| formula | space group | case | functional | formation energy [eV atom⁻¹] | experiment |
|---|---|---|---|---|---|
| Ba2Zr3S8 | C2/m | - | DFT (r2SCAN) | -2.0 | - |
| AlS | P63/mmc | - | r2SCAN+rVV10 | -1.0 | - |
| Pd4Ni3 | C2/m | - | DFT (r2SCAN) | 0.0 | - |
| Hf2Sr3O7 | Ccce | - | DFT (r2SCAN) | -3.5 | - |
| ordered Mg0.8Zn0.2O | C2/m | - | r2SCAN+rVV10 | -2.7 | - |
| low-temperature monoclinic BiBaO3 | P21/c | - | hybrid DFT (HSE06) | -1.8 | - |
| Sr2ThO4 | Pbam | no spin | r2SCAN+rVV10 | -3.5 | - |
| Ru5Zr3Si2 | P4/mbm | - | DFT (r2SCAN) | -0.8 | - |
| cubic SnNb3 | - | - | DFT (LDA) | -0.2 | NbSn0.3333 (alloy, Pm-3n): formation enthalpy = -21.59 kJ/mol (298 K, Knudsen effusion mass spectrometry at high temperature) |
| PdCuCsS5 | P21/m | - | r2SCAN+rVV10 | -0.6 | - |
| L12-ordered Pd3Co | - | - | DFT (r2SCAN) | 0.0 | - |
| Zn2Zr4N | Fd-3m | - | r2SCAN+rVV10 | -0.8 | - |
| Ca2Rh3Al5 | Ibam | - | DFT (r2SCAN) | -0.7 | - |
| 4H hexagonal perovskite RhBaO3 | - | - | DFT (r2SCAN) | -1.9 | - |
| Dy5Si2BO13 | Pm | - | DFT (r2SCAN) | -3.6 | - |
| BiNdO2Cl2 | P4mm | - | r2SCAN+rVV10 | -2.5 | - |